We ran MACE-MPA-0 (machine-learned potential) on NaCl-type ScAs (-1.2% biaxial strain in the (001) plane) and found that its volume per atom is 20.3 Å3/atom. Measurements on unstrained ScAs (Fm-3m) find a volume of 20.39 Å³/atom (diffraction).